With HSE06+D3, we obtain for a sheet of BiAs3S6 in P21/m (2 layers) (remark: doubtful: the k-mesh, or the interpolation on it, may be too coarse) a cleavage energy of 0.44 J/m².
With PBEsol, we obtain for SnGeTe3 in Ima2 a lowest optical phonon at the zone centre (negative if imaginary) of 37.51 cm⁻¹.
Calculations on a N$_\text{O}$ center (3-fold site) in Cu$_2$SrO$_3$ in Cmmm, no. 65 (1/18 substitution) with r2SCAN+rVV10 yield a density of states within about 0.4 eV of the Fermi level of 0.323 states/eV per atom.
Experiment gives bulk Pd2LaSb2 (P4/nmm) a band gap of 0 eV (a metal, no gap). Calculations on the Pd$_2$LaSb$_2$(100) surface in P4/nmm, no. 129 (t$_{film}$ = 4.6 Å) with r2SCAN yield a calculated band gap of 0.00 eV.
Calculations on a Cd$_\text{Hg}$ (q = 0) center in Zn$_2$HgCdSe$_4$ in P1, no. 1 (32-site supercell, all Δμ = 0 relative to the elemental phases) with r2SCAN yield a formation energy of -1.04 eV.
Calculations on a Pb$_\text{Mg}$ center (14-fold site) in La$_4$Mg$_3$Ge in P4/mmm, no. 123 (1/12 substitution) with r2SCAN+SOC yield a density of states within about 0.4 eV of the Fermi level of 0.874 states/eV per atom.
Calculations on a V$_\text{Pt}$ (q = 0) center (9-fold site) in Pt$_2$GeSi$_2$ in P$\bar{1}$, no. 2 (30-site supercell, all Δμ = 0 relative to the elemental phases) with mBEEF (remark: doubtful: it includes the strain energy of another functional's geometry) yield a formation energy of 3.21 eV.
With HSE06, we obtain for Y substituting for Ca (site 1 of 2) in Ca2InGaN2 in P4mm (1 in 8) (remark: doubtful) a density of states within about 0.4 eV of the Fermi level of 0.082 states/eV per atom.
Calculations on the Cd$_2$SeTe(100) surface in Pmn2$_1$, no. 31 (t$_{film}$ = 8.9 Å) with LDA yield an ionization potential of 5.68 eV.
With LDA, we obtain for the (110) surface of VNiGa2 in P4/mmm (7.7 Å film) a work function of 4.72 eV.
Calculations on the (010) surface of Cs2WO2F4 in C2/m (12.3 Å film) with r2SCAN yield an electron affinity of 3.20 eV.
Calculations on a Ga$_\text{Hg}$ center in SnHgCu$_2$S$_2$Te$_2$ in Fmm2, no. 42 (1/4 substitution) with AM05 (remark: doubtful: it includes the strain energy of another functional's geometry) yield a substitution energy of -0.45 eV.
Calculations on the NiPt$_4$Fe$_5$(110) surface in Pmmm, no. 47 (t$_{film}$ = 8.6 Å) with r2SCAN (remark: doubtful: it includes the strain energy of another functional's geometry) yield a surface energy of 1.90 J/m².
Calculations on the (10-10) surface of La3AuAl3Si2 in P-62m (18.7 Å film) with HSE06 (remark: doubtful: it includes the strain energy of another functional's geometry) yield a surface energy of 0.94 J/m².
With r2SCAN+rVV10, we obtain for the α-PbO$_2$(010) surface in Pbcn, no. 60 (t$_{film}$ = 8.9 Å) an ionization potential of 7.66 eV.
With SevenNet-0 (machine-learned potential), we obtain for the Sc$_8$C$_2$O(110) surface in C2/m, no. 12 (t$_{film}$ = 5.6 Å) a surface energy of 1.32 J/m².
With r2SCAN, we obtain for Ag4SnSiS2Te4 in Cm a volume of 28.4 Å³ per atom.
Calculations on an As$_\text{O}$ center (next to 1 O) in LuO$_2$ in C2/m, no. 12 (1/16 substitution) with r2SCAN+rVV10 yield a net spin moment of the cell of 1 μB and a largest spin moment on one atom of 0.148 μB.
With HSE06, we obtain for Ga$_2$Au$_8$Sb in C2/m, no. 12 a calculated band gap of 0.00 eV.
With PBEsol, we obtain for a neutral Te interstitial in CaLa4Te5 in I4/m (30-atom cell, from the pure elements) a formation energy of 1.93 eV.
With MS0, we obtain for a Cl$_\text{N}$ (q = 0) center in MnN$_2$Cl$_2$ in C2/m, no. 12 (simulation box of 35 atoms) (remark: not the ground state) a net spin moment of the cell of 37 μB and a largest spin moment on one atom of 4.561 μB.
Calculations on a V$_\text{Rh}$ (q = 0) center in Rh$_3$Ta$_4$ in P6/mmm, no. 191 (28-atom host supercell, Rh-rich regime) with HSE06 (remark: doubtful: it includes the strain energy of another functional's geometry) yield a formation energy of 3.70 eV.
With r2SCAN, we obtain for P substituting for Te in Cd4HgSeTe4 in I-4 (1 in 12) a lattice constant a of 10.18 Å, a lattice constant c of 6.388 Å, a mean distance from the doped site to its 4 nearest neighbours of 2.503 Å and a change in volume per atom of -2.318 %.
With PBEsol, we obtain for a Hf$_\text{Y}$ center in ScYO$_3$ in Pnma, no. 62 (1/8 substitution) (remark: doubtful: the cell isn't fully relaxed) a net spin moment of the cell of 0.919 μB and a largest spin moment on one atom of 0.104 μB.